thorium monosilicide (ThSi) [No. 225] / r2SCAN / room-temperature resistivity 31.2 micro-ohm cm
NaOH·H2O [No. 9] / PBE0 / formation energy per atom -1.24 eV per atom; vs measured: NaOH(H2O) (Pbca): formation enthalpy -732.7 kJ/mol (298 K)
B3C2N2F3 [Amm2] / r2SCAN+rVV10 / formation energy per atom -1.57 eV per atom
RaPb2Cl6 [No. 71] / r2SCAN+rVV10 / calculated smallest direct band-gap energy Eg,dir 4.27 eV
AgGe2SbTe4 [No. 160] / r2SCAN / volume per atom 27.9 Å^3/atom
Pb2ZnMoO6 [R3m] / r2SCAN / volume per atom 13.1 Å^3/atom
Na2BeGeO4 [No. 82] / r2SCAN / ε_inf 2.76 / wavenumber of the softest optical phonon 134 cm-1 / highest zone-centre phonon wavenumber with the longitudinal-optical (LO) correction 891 cm-1 / Pekar factor 1/ε∞ − 1/ε_0 0.230
Sr2Zn2Br [No. 194] / PBEsol / phonon-limited resistivity along the most conductive direction at 300 K 20.92 micro-ohm cm / electrical resistivity anisotropy ratio (max/min) 95.18 / phonon-limited electrical resistivity at 77 K from the Ziman formula 6.13 micro-ohm cm / phonon-limited TCR at 300 K 0.35 % per K / Drude scattering time τ at 300 K 13.1 fs / DFT-PBEsol intraband plasma frequency 3.46 eV
RbSrBiO3 [P63] / r2SCAN / r2SCAN-calculated ε_inf 3.52
Li8ZrO6 [No. 148] / r2SCAN / electron density-of-states effective mass 10.69 m0 / minimum directional electron effective mass 2.32 m0 / electron effective mass in the heaviest direction 10.74 m0 / vertical energy gap from the conduction band edge to the next band up 0.23 eV / valence-band DOS effective mass 4.58 m0 / effective hole mass mh* along the direction of smallest mass 1.96 m0
Zr5Ir3H [No. 193] / r2SCAN / formation energy per atom -0.80 eV per atom
magnesium metagermanate (MgGeO3) [No. 51] / r2SCAN / volume per atom 11.4 Å^3/atom; vs measured: MgGeO3 (C2/c): volume 10.88 Å³/atom (293 K, diffraction)
KAg3Se2 [P-3m1] / HSE06 / calculated smallest direct band-gap energy Eg,dir 2.76 eV
Rb2RhInH6 [No. 225] / r2SCAN / electron density-of-states effective mass 5.29 m0 / minimum directional electron effective mass 0.35 m0 / electron effective mass in the heaviest direction 0.35 m0 / vertical energy gap from the conduction band edge to the next band up 0.89 eV / valence-band DOS effective mass 0.47 m0 / effective hole mass mh* along the direction of smallest mass 0.15 m0
CsLaP4O12 [No. 4] / at 0 K, r2SCAN / maximum clamped Pockels coefficient r^S 1.86 pm/V / largest clamped electro-optic figure of merit n³r/ε with ε along the field 0.94 pm/V / clamped (n³r)_max 7.0 pm/V
spinel cadmium indate [No. 227] / r2SCAN / volume per atom 13.9 Å^3/atom; vs measured: volume 13.75 Å³/atom (diffraction)